First-principles data

Formula; Symmetry; System; Functional; Remark; Result; observed
3R-copper aluminum oxide; -; +2% uniaxial strain along [1-100]; AM05; -; calculated smallest direct gap 2.618 eV; -
CsH; Pm-3m; +3% biaxial strain in the (111) plane; GW (G₀W₀@PBE); -; calculated smallest direct gap 4.392 eV; CsH (Fm-3m): band gap = 4.4 eV (at zero pressure)
TlC₄O₂F₂; P-1; +0.75% uniaxial strain along [010]; B3PW91; -; calculated smallest direct gap 4.430 eV; -
Na2SiMoN4; I-4; +1.5% biaxial strain in the (001) plane; HSE06; -; "calculated smallest direct gap 3.704 eV; energy relative to the unstrained cell 2.185 meV/atom; mean in-plane stress, positive in tension 1.710 GPa"; -
Ti₂N₂S; Cmc2₁; -1% uniaxial strain along [001]; HISS; -; calculated smallest direct gap 2.554 eV; -
LiRbGeF₆; P312; +3% biaxial strain in the (11-20) plane; r²SCAN; -; calculated smallest direct gap 7.110 eV; -
C₁₄H₁₂N₂O₄; P-1; -; DD-RSH-CAM; -; calculated smallest direct gap 5.866 eV; -
Lu2In2SeS5; Cm; -; HSE06+D3; -; calculated smallest direct gap 1.632 eV; -
Ba2Ca2Zn2AsPBi2; Cm; -; GGA-PBEsol; doubtful: the gap is so narrow that the bands may be crossed or inverted; calculated smallest direct gap 0.187 eV; -
GaBSi4Sb2; I-4; -; TASK; doubtful: the gap is so narrow that the bands may be crossed or inverted; calculated smallest direct gap 0.220 eV; -
perovskite NbSrNO₂; -; -; revPBE0; -; "calculated smallest direct gap 2.099 eV; energy relative to the Ima2 structure 79.43 meV/atom"; band gap = 1.8 eV (perovskite, powder, UV-vis diffuse reflectance spectroscopy)
MgPbSnTe3; P3m1; -; HSE06; -; calculated smallest direct gap 0.927 eV; -
Al₂Cd₂SiGeO₈F₂; C2; -2.4% uniaxial strain along [010]; DSH; -; calculated smallest direct gap 6.321 eV; -
GeH₂F₂; C2/m; -; HSE06; -; calculated smallest direct gap 4.950 eV; -
HfO₃; Cmcm; -0.5% biaxial strain in the (010) plane; optB88-vdW; -; calculated smallest direct gap 3.252 eV; -
AuSr₂O₂I; R-3m; -; r²SCAN; -; calculated smallest direct gap 2.830 eV; -
C2H6Mg; P21/c; on the lattice of C2H6Zn; HSE06+D3(BJ); -; "calculated smallest direct gap 3.841 eV; hole mass (harmonic mean over directions) 1.855 m_e"; -
Cd₂K₂STeSe; Cm; -1.5% biaxial strain in the (001) plane; HSE06; -; "calculated smallest direct gap 2.170 eV; energy relative to the unstrained cell 1.452 meV/atom; mean in-plane stress, positive in tension -0.544 GPa"; -
C₃₄H₂₆; P-1; at 1 GPa; HSE06+D3(BJ); -; calculated smallest direct gap 2.532 eV; -
CaWO₄ (calcium tungstate); R-3m; on the lattice of CaUO4; r²SCAN; -; calculated smallest direct gap 2.224 eV; -
LuBiC3N6; R3; -1% biaxial strain in the (0001) plane; WC; -; calculated smallest direct gap 2.941 eV; -
WY₆S₁₂; R-3; -2.4% biaxial strain in the (0001) plane; GGA-PBEsol; -; calculated smallest direct gap 0.705 eV; -
W₄S₃Se₅; Pm; +1.6% biaxial strain in the (001) plane, other dimensions held; LDA; -; calculated smallest direct gap 1.233 eV; -
LiYO₂; P6₃/mmc; -; GGA-PBEsol; -; calculated smallest direct gap 3.373 eV; -